Calculated properties

As2O3 (P31c), at 7.5 GPa by DFT-r2SCAN → volume 12.4 Å³ per atom [experimental value: As2O3 (P21/c) at ambient pressure: volume 15.30 Å³/atom (diffraction)]